First-principles data

Within rSCAN, tetragonal CoNi₄Si₁₀ (space group I4/m) (strained +1.5% in shear between [001] and [100]) is found to have an electronic DOS in a window of about ±0.4 eV centered on the Fermi energy of 0.201 states/eV per atom.
tetragonal Rb₃SbSe₄ (space group I4̄2m) was studied in PET-OMat-S (machine-learned potential), where its minimum optical phonon frequency ω_min at the Γ point (imaginary modes negative) equals 16.95 cm⁻¹.
wurtzite MgTe was studied in PBEsol+D3, where its atomic volume equals 33.0 Å³/atom. Measurements on it find a volume of 32.42 Å³/atom (diffraction).
Within DFT (PBE), rhombohedral Sb₂B₃N₅ (space group R3m) (in the unit cell of In₂B₃N₅) is found to have an electronic DOS in a window of about ±0.2 eV centered on the Fermi energy of 0.201 states/eV per atom.
trigonal Mg₂ZnO₃ (space group P3̄m1) ((0001)-plane biaxial strain: +3%, cell clamped out of plane) was studied in DFT (PBEsol), where its static k value equals 18.8.
Within PBE+D3(BJ), trigonal In₃GaSe₂S₂ (space group P3m1) ((0001)-plane biaxial strain: -3.6%, cell clamped out of plane) is found to have an average electron effective mass of 0.14 m_e.
hexagonal NaCuSn (space group P6₃/mmc) was studied in RPBE, where its calculated bandgap equals 0.00 eV.
orthorhombic NbW₂Mo₂Si₁₀ (space group Fmmm) ((100) plane strained biaxially by -0.8%) was studied in DFT (PBEsol), where its lattice constant a equals 4.552 Å, its b equals 7.824 Å, its unit cell dimension c equals 22.50 Å, its mass density equals 7.735 g/cm3, its mean distance to the closest neighbouring atom equals 2.590 Å and its minimum first-shell distance around Mo equals 2.579 Å.
monoclinic Ge₂SiC (space group Cm) (+4.5% axial strain in the [001] direction) was studied in DFT (r2SCAN), where its atomic volume equals 16.4 Å³/atom.
hexagonal KBi₄O₆I (space group P6/mmm) was studied in DFT (PBEsol) (remark: doubtful), where its directional harmonic mean hole mass ⟨1/m_h*⟩⁻¹ equals 1.581 m_e.
tetragonal LaScNb₂O₈ (space group I4̄) was studied in DFT (PBE), where its calculated bandgap equals 3.50 eV.
rutile TiO2 (space group P42/mnm) (+2.4% biaxial strain in the (110) plane) was studied in HSEsol, where its calculated direct band gap equals 3.142 eV. Experimentally, unstrained TiO2 (rutile, P42/mnm) has a smallest direct gap of 3.2 eV.